DFT results

- Y(BH4)Br2 (Imm2, orthorhombic): DD-r2SCANH with spin-orbit coupling theoretical E_gap 5.80 eV
- Tl2HgCd2Te4 (C2/c, monoclinic): r2SCAN+rVV10 calculated density 7.66 g cm⁻³, cohesive energy (E_coh) 2.38 eV/atom
- Cs2PdBi2 (Cmcm, orthorhombic): HSE06 hybrid DFT theoretical minimum direct band gap 1.28 eV
- α-GaPO4 (P3121): GGA-PBE E_form -2.09 eV/atom; vs lab value: formation enthalpy = -1413 kJ/mol (trigonal)
- Ca3AlN3 (Cmcm, orthorhombic), NSP calculation: r2SCAN meta-GGA E_form -1.11 eV/atom
- gamma-platinum(IV) iodide: r2SCAN+rVV10 volume per atom 35.8 Å^3/atom; vs lab value: PtI4 (Pbca): volume = 34.80 Å³/atom (diffraction)
- Zr3Ni2CuGa3 (P-62m, hexagonal): r2SCAN meta-GGA shear modulus μ 58 GPa, modulus of elasticity 154 GPa
- Li3Ba2TaN4 (C2/c, monoclinic): r2SCAN meta-GGA E_form -1.03 eV/atom
- AlBP2O8 (C2, monoclinic): r2SCAN meta-GGA incompressibility 33 GPa
- TlPF6 (R-3m): r2SCAN meta-GGA volume per atom 14.7 Å^3/atom; vs lab value: TlPF6 (Pa-3): volume = 15.64 Å³/atom (diffraction)
- Mn5Fe2S8 (Amm2, orthorhombic), transition: Curie: r2SCAN+rVV10 fit to orders Weiss constant from a fit to ordered spin states -1992 K
- CePt5Sb (R-3m, rhombohedral): r2SCAN meta-GGA E_form -0.74 eV/atom
- Li2Ba2Y3H12 (I4mm): r2SCAN meta-GGA volume per atom 12.2 Å^3/atom
- Ba(IO3)2 (C2/c): r2SCAN meta-GGA calculated density 4.81 g cm⁻³, formation energy with respect to competing phases -142 meV per atom, cohesive energy (E_coh) 3.54 eV/atom; vs lab value: density = 5.23 g/cm³ (293 K)
- Cr5Ge3 (I4/mcm, tetragonal): r2SCAN meta-GGA volume per atom 14.7 Å^3/atom
- Sr2VO(AsO4)2 (Cc, monoclinic): r2SCAN+U E_form -2.42 eV/atom
- Hg2Ni3F12 (R-3, rhombohedral): r2SCAN+U theoretical minimum direct band gap 1.31 eV
- TaNbN2 (P-6m2): r2SCAN meta-GGA volume per atom 10.8 Å^3/atom
- Rb2Bi2SnS6 (P-3, trigonal): HSE06 hybrid DFT theoretical E_gap 2.14 eV
- MnCrSbO6 (P-421m, tetragonal): r2SCAN+U theoretical E_gap 0.00 eV
- Ti3AlC (Pm-3m): r2SCAN meta-GGA net spin moment 0.00 μB/atom
- Mn3Fe3GeP2 (P-6, hexagonal): r2SCAN meta-GGA net spin moment 1.51 μB/atom
- TlBaTaSe4 (P21/m, monoclinic): GGA-PBE net spin moment 0.00 μB/atom
- CaCdF4 (P4/mmm, tetragonal): diffusion Monte Carlo on cohesion (with LDA's fixed nodes) cohesive energy E_coh from diffusion quantum Monte Carlo 4.49 eV/atom